Compound  Space group  Case  observed  Method  Result
MnCo4Al5  P4/mmm  +1.5% uniaxial strain along [100]  -  DFT (PBEsol)  V/N 11.6 Å³/atom
monoclinic Mo₂Y₅O₁₂  C2/m, No. 12  +3% uniaxial strain along [100], other dimensions held  -  SevenNet-0 (machine-learned potential)  E(ε) − E(0) 9.097 meV/atom; applied uniaxial stress (σ > 0 for tension) 6.897 GPa
2H-NbSe₂  -  +2% uniaxial strain along [11-20]  unstrained NbSe2 (P63/mmc): volume = 21.44 Å³/atom (diffraction)  vdW-DF3-opt1  V/N 22.0 Å³/atom
In5Ga3Se7S  P3m1  +2.4% biaxial strain in the (0001) plane, other dimensions held  -  HSE06+D3  ⟨d_NN⟩ 2.582 Å; shortest Se nearest-neighbour distance 2.531 Å; d_max from Se to its first coordination shell 2.632 Å